{"formula": "hexagonal potassium aluminate", "sg": "P63/mmc, no. 194", "xc": "RPA@r2SCAN", "formation energy [eV atom⁻¹]": -2.7, "expt.": "KAlO2 (Pbca): formation enthalpy = -1141 kJ/mol (298 K)"}
{"formula": "monoclinic Ta4CO", "sg": "C2/m, no. 12", "xc": "HSE06 hybrid DFT", "formation energy [eV atom⁻¹]": -0.9}
{"formula": "orthorhombic Ru5Ta", "sg": "Cmmm, no. 65", "xc": "MACE-MPA-0 (machine-learned potential)", "formation energy [eV atom⁻¹]": -0.1}
{"formula": "Hf2Ru6C", "sg": "Fm-3m", "xc": "GGA-PBEsol", "formation energy [eV atom⁻¹]": -0.3}
{"formula": "TlCdInI2Br4", "sg": "C2", "xc": "DFT-LDA", "formation energy [eV atom⁻¹]": -1.0}
{"formula": "tetragonal Ca4GeP", "sg": "P4/mmm, no. 123", "xc": "MS-PBEl", "remark": "doubtful: it includes the strain energy of another functional's geometry", "formation energy [eV atom⁻¹]": -0.7}
{"formula": "hexagonal ZnCsAs", "sg": "P-6m2, no. 187", "xc": "PBEsol+D3(BJ)", "formation energy [eV atom⁻¹]": -0.4}
{"formula": "monoclinic Cu2Fe2Co", "sg": "P2/m, no. 10", "xc": "GGA-PBEsol", "formation energy [eV atom⁻¹]": 0.1}
{"formula": "tetragonal Cu2Sc2Sr3O5Se2", "sg": "I4/mmm, no. 139", "xc": "DFT-LDA", "remark": "doubtful: it includes the strain energy of another functional's geometry", "formation energy [eV atom⁻¹]": -2.7}
{"formula": "orthorhombic Pb3SnSe2Te2", "sg": "Fmm2, no. 42", "xc": "r2SCAN meta-GGA", "formation energy [eV atom⁻¹]": -0.5}
{"formula": "tetragonal HgAu2SiTe4", "sg": "I-42m, no. 121", "xc": "PET-OMat-S (machine-learned potential)", "formation energy [eV atom⁻¹]": -0.1}
{"formula": "monoclinic SnAgBaNaTe2S2", "sg": "C2, no. 5", "xc": "rev-vdW-DF2", "formation energy [eV atom⁻¹]": -0.9}
{"formula": "HfCuGe", "sg": "P63/mmc", "xc": "r2SCAN+SOC", "formation energy [eV atom⁻¹]": -0.5}
{"formula": "orthorhombic ordered SnS0.4Se0.6", "sg": "Immm, no. 71", "xc": "DFT-LDA", "remark": "doubtful: it includes the strain energy of another functional's geometry", "formation energy [eV atom⁻¹]": -0.5}
{"formula": "orthorhombic Zn3BeSe2Te2", "sg": "Pmm2, no. 25", "xc": "r2SCAN meta-GGA", "formation energy [eV atom⁻¹]": -0.7}
{"formula": "Cu2GeS3", "sg": "Imm2", "xc": "HSE06 hybrid DFT", "formation energy [eV atom⁻¹]": -0.4, "expt.": "Cu2GeS3 (Cc): formation enthalpy = -213.7 kJ/mol (298 K, EMF with Cu4RbCl3I2 solid electrolyte)"}